Calculated properties

| compound | space group | case | functional | remark | result | measured |
|---|---|---|---|---|---|---|
| Ti-V-Mn-Fe compound TiVMnFe | P4mm, No. 99 | - | DFT (PBE) | doubtful | DOS within ~0.2 eV of EF 0.279 states/eV per atom | - |
| magnesium zinc oxide MgZn5O6 | P31m, No. 157 | -0.75% (0001) biaxial strain | rigid-ion Morse (force field) | - | volume per atom 11.6 Å^3/atom | - |
| Ga3Al3P5Sb | P3m1, No. 156 | - | DFT (PBE) | - | volume per atom 22.2 Å^3/atom | - |
| ScInO3 | R3c | - | rSCAN | - | enthalpy of formation -2.85 eV/atom | - |
| magnesium zinc oxide MgZn4O5 | Cm, No. 8 | -2% (100) biaxial strain | rigid-ion Morse (force field) | - | volume per atom 11.6 Å^3/atom | - |
| manganese cobalt fluoride MnCoF4 | Cmm2, No. 35 | - | MACE-MPA-0 (machine-learned potential) | - | bulk modulus K 86 GPa | - |
| Ba2MnO3F | P4/nmm, No. 129 | - | PBE+U | - | maximum site-projected spin moment 3.930 Bohr magnetons | - |
| Ag2CO3 | P21/m | -1.6% uniaxial strain along [010] | HSE06@PBE | - | computed direct gap Eg,dir 2.629 eV | - |
| Pb3STe2 | I4/mmm | - | MACE-MPA-0 (machine-learned potential) | - | volume per atom 32.8 Å^3/atom | - |
| SnC3Si | R3m, No. 160 | at 12 GPa | DFT-LDA | - | computed direct gap Eg,dir 0.499 eV | - |
| zirconium germanide Zr5Ge3 | P63/mcm, No. 193 | +3% strain along the [0001] axis, no transverse cell relaxation | DFT (PBEsol) | - | mean distance to the closest neighbouring atom 2.771 angstrom; minimum distance from Ge to its nearest neighbors 2.741 angstrom; maximum distance from Ge to its first-shell neighbors 3.370 angstrom | - |
| defect chalcopyrite HgGa2Se4 | - | - | DFT (PBEsol) | - | CBM effective mass 0.10 m0 | - |
| AuCu3-type ThSn3 | Pm-3m | - | r2SCAN meta-GGA | - | computed bandgap energy 0.00 eV | band gap 0 eV (L1_2, a metal, no gap) |
| fluorite-type AuGa2 | - | - | DFT (PBEsol) | - | DOS within ~0.2 eV of EF 0.304 states/eV per atom; average electron speed at the Fermi level 11.29 10⁵ m/s; temperature of fusion (T_fus) 689.0 K | melting point 765 K |
| SnW2MoS8 | P3m1 | - | MS2 | doubtful: it includes the strain energy of another functional's geometry | enthalpy of formation -0.62 eV/atom | - |
| Hf4CN3 | Pm-3m, No. 221 | +1% (001) biaxial strain | r2SCAN meta-GGA | - | volume per atom 11.9 Å^3/atom | - |